Simulation summary

Within r2SCAN+rVV10, C₄H₁₈B₂P₂ [P2₁/c, No. 14] is found to have a distance to the convex hull of 86 meV atom⁻¹, a cohesive energy E_c of 3.75 eV per atom and a volumetric mass density of 1.05 g cm⁻³.

Within r2SCAN+rVV10, C₁₆H₁₄N₄NiO₆S₄ [P1̄, No. 2] is found to have a V/N of 10.6 Å^3/atom. Measurements on it find a volume of 11.37 Å³/atom (173 K, diffraction).

Au₂Pd₄Ti₃ [P1̄, No. 2] was studied in r²SCAN, where its formation energy from the elements equals -0.58 eV per atom.

Within r²SCAN, Au₄PdBa₅ [P4/mmm, No. 123] is found to have a ρλ along the worst axis of 18.0 ×10⁻¹⁶ Ω m².